Computed values

* Mg2AgAu3Zn10 (Cm): PET-OMat-S (machine-learned potential) atomic volume 16.7 Å^3/atom
* ordered Bi₂S₀.₅Te₂.₅ (Cm, monoclinic): GLLB-SC hole effective mass mh* harmonically averaged over directions 0.206 m₀
* Ag₂CuSn₂ (C2/m, monoclinic): PET-OMat-S (machine-learned potential) formation energy from the elements 0.09 eV per atom
* TiGa₃ (Pm3̄m, cubic): HSE06 K0 103 GPa
* Ga3Al2AsNP3 (C2221), +0.5% biaxial strain in the (001) plane: PBEsol elastic strain energy 0.387 meV/atom, mean in-plane normal stress in the tension-positive convention 0.717 GPa
* Hf₅Au (C2/m, monoclinic), lattice parameters set to Nb₅Au values: r2SCAN ⟨dNN⟩ 2.831 Å, ⟨d⟩ from the Hf site to its 14 NNs 3.049 Å
* Ni2AuIn (P42/mmc): PBEsol average DOS within approximately ±0.4 eV of the Fermi level 0.645 states/eV per atom, energy per atom referenced to the Fm3̄m atomic arrangement 42.69 meV/atom
* Ru₄RhNi (P3m1, trigonal), under 7.5 GPa: r2SCAN ΔV/V0 -2.302 %
* SiZr2N (Immm): PBEsol formation energy from the elements -0.69 eV per atom
* BeCN2 (I-42d): mBEEF hole effective mass mh* harmonically averaged over directions 1.863 m₀
* LiNbFeSn (F4̄3m, cubic), +1% (001) biaxial strain: optB86b-vdW elastic strain energy 2.293 meV/atom, mean in-plane normal stress in the tension-positive convention 2.531 GPa
* TaV₂Rh₃Ni₆ (C2/m, monoclinic), +3% (100) biaxial strain: HSE06 atomic volume 12.5 Å^3/atom
* Sr2TeI2 (R-3m): LDA (VWN) calculated direct band gap 3.160 eV
* In₄BiAs₂Sb (P4̄m2, tetragonal): MACE-MPA-0 (machine-learned potential) K0 43 GPa
* Cr3Si-type trimolybdenum silicide, -1.5% uniaxial strain parallel to [001]: PET-OMAD-S (machine-learned potential) atomic volume 14.2 Å^3/atom; vs experimental value: unstrained Mo3Si (Pm-3n): volume 14.58 Å³/atom (diffraction)
* ZrS2 (P63mc): r2SCAN+D3(BJ) elastic constant C33 35.50 GPa, elastic constant C44 6.79 GPa, Hill-averaged Poisson ratio 0.248
* BaZnGa₂Cd (I4̄m2, tetragonal): r2SCAN average DOS within approximately ±0.2 eV of the Fermi level 0.378 states/eV per atom
* Ta2W5 (C2/m), +3% biaxial strain in the (001) plane, other dimensions held: PBEsol average DOS within approximately ±0.2 eV of the Fermi level 0.425 states/eV per atom, elastic strain energy 55.23 meV/atom, mean in-plane normal stress in the tension-positive convention 17.22 GPa
* BaRa₂Ga₃Si₃H₃ (R3, rhombohedral): PET-MAD-S 1.6 (machine-learned potential) lowest zone-centre optic mode frequency (negative when imaginary) 46.97 1/cm
* DyRbSe₂ (R3̄m, rhombohedral): MACE-MPA-0 (machine-learned potential) (remark: without LO-TO splitting) ω_max(Γ) 167 1/cm
* Ti4Mn3Fe (P4/mmm), +3% biaxial strain in the (100) plane, other dimensions held: r2SCAN-L calculated band gap Eg 0.00 eV
* LiO2Br (P42/ncm), -2.4% biaxial strain in the (001) plane: rev-vdW-DF2 elastic strain energy 2.653 meV/atom, mean in-plane normal stress in the tension-positive convention -1.181 GPa
* LaFCl₂ (P6₃/mmc, hexagonal): HLE17 (remark: doubtful) calculated direct band gap 2.272 eV
* GdLiS₂ (R3̄m, rhombohedral), lattice parameters set to GdInS₂ values: r2SCAN net spin moment 1.75 μB/atom
* CoPt (P4/nmm, tetragonal): LDA (remark: doubtful) magnetocrystalline anisotropy energy (MAE, easy axis positive) 0.526 meV/atom, MCA energy density (+ easy axis, − easy plane) 6.699 MJ/m³; vs experimental value: CoPt (phase not stated): magnetic anisotropy constant 4.9 MJ/m³ (K1)
* sodium octafluorotantalate (Na₃TaF₈) (C2/c, monoclinic), +2% (100) biaxial strain: GW (G₀W₀@PBE) calculated direct band gap 9.069 eV
* Pt5Ni2Si2Ge2 (P3m1): r2SCAN-L (remark: doubtful: it includes the strain energy of another functional's geometry) formation energy from the elements -0.35 eV per atom
* Mg₂ScHg (I4/mmm, tetragonal): LDA average DOS within approximately ±0.2 eV of the Fermi level 0.422 states/eV per atom
* Ta₅Ag₃ (C2/m, monoclinic), lattice parameters set to Mo₅Ag₃ values: LAK average DOS within approximately ±0.2 eV of the Fermi level 0.698 states/eV per atom
* HfZr₂VN₄ (C2, monoclinic): PBEsol mass density 8.815 g/cm^3, ⟨dNN⟩ 2.186 Å, lattice parameter a 6.300 Å, b lattice parameter 12.53 Å, cell parameter along the c axis 5.465 Å, ∠(a, c) of the conventional cell 125.2 °
* TaHf₂C₂ (R3̄m, rhombohedral): MACE-MPA-0 (machine-learned potential) (remark: without LO-TO splitting) ω_max(Γ) 608 1/cm
* CuNi₅Al₂ (I4/mmm, tetragonal): PBEsol average DOS within approximately ±0.2 eV of the Fermi level 0.754 states/eV per atom